GGA-PBEsol run on Hf3IrRu2 (space group P4/mmm, no. 123), neutral Ru vacancy (VRu), 24-atom supercell finished: average DOS within approximately ±0.4 eV of the Fermi level = 0.482 states/eV per atom
r2SCAN+SOC run on A15 IrTi3, Ga dopant on a Ti site (GaTi), substitution level 1/24 finished: average DOS within approximately ±0.4 eV of the Fermi level = 1.148 states/eV per atom
GGA-PBEsol run on D0c AlPt3, W dopant on a Pt site (WPt) (site 1 of 2), substitution level 1/24 finished: average DOS within approximately ±0.4 eV of the Fermi level = 0.537 states/eV per atom
TPSS run on fcc Ir (space group Fm-3m, no. 225) finished: average DOS within approximately ±0.4 eV of the Fermi level = 0.925 states/eV per atom
DFT-LDA run on AuIn3Pd12 (space group P4/mmm, no. 123), Pb dopant on an In site (PbIn) (site 2 of 2), substitution level 1/6 finished: average DOS within approximately ±0.4 eV of the Fermi level = 0.830 states/eV per atom
GGA-PBEsol run on MgPt2W (space group P4/mmm, no. 123), neutral Pt antisite on the Mg site (PtMg), 32-atom supercell finished: average DOS within approximately ±0.4 eV of the Fermi level = 0.476 states/eV per atom
HSE run on GeSb3Zr5 (space group P63/mcm, no. 193), Bi dopant on a Sb site (BiSb), substitution level 1/12 finished: average DOS within approximately ±0.4 eV of the Fermi level = 0.387 states/eV per atom
r2SCAN+rVV10 run on ordered Hf0.125Zr0.875N (space group P-6m2, no. 187) finished: average DOS within approximately ±0.4 eV of the Fermi level = 0.257 states/eV per atom
GAM run on ZnV2O4 (space group I41/amd) finished: average DOS within approximately ±0.4 eV of the Fermi level = 0.705 states/eV per atom, highest spin moment of any atom = 1.766 Bohr magnetons; vs experiment: ordered moment = 0.65 μB (for V, 1.8 K, neutron powder diffraction)
r²SCAN run on Cd2PbSn2Te5 (space group Cm, no. 8) finished: average DOS within approximately ±0.4 eV of the Fermi level = 0.162 states/eV per atom
BEEF-vdW run on C15 Rh2Sm, Cu dopant on a Rh site (CuRh), doped with 25% copper finished: average DOS within approximately ±0.4 eV of the Fermi level = 2.517 states/eV per atom, spin polarisation of the electronic states near the Fermi level = 79.84 %, net μ_spin per cell = 10.82 Bohr magnetons, highest spin moment of any atom = 5.479 Bohr magnetons
r²SCAN run on Fe3Ir (space group P4/mmm, no. 123), Pt dopant on an Ir site (PtIr), substitution level 1/8 finished: average DOS within approximately ±0.4 eV of the Fermi level = 0.448 states/eV per atom, spin polarisation of the electronic states near the Fermi level = -36.77 %, net μ_spin per cell = 76.67 Bohr magnetons, highest spin moment of any atom = 3.113 Bohr magnetons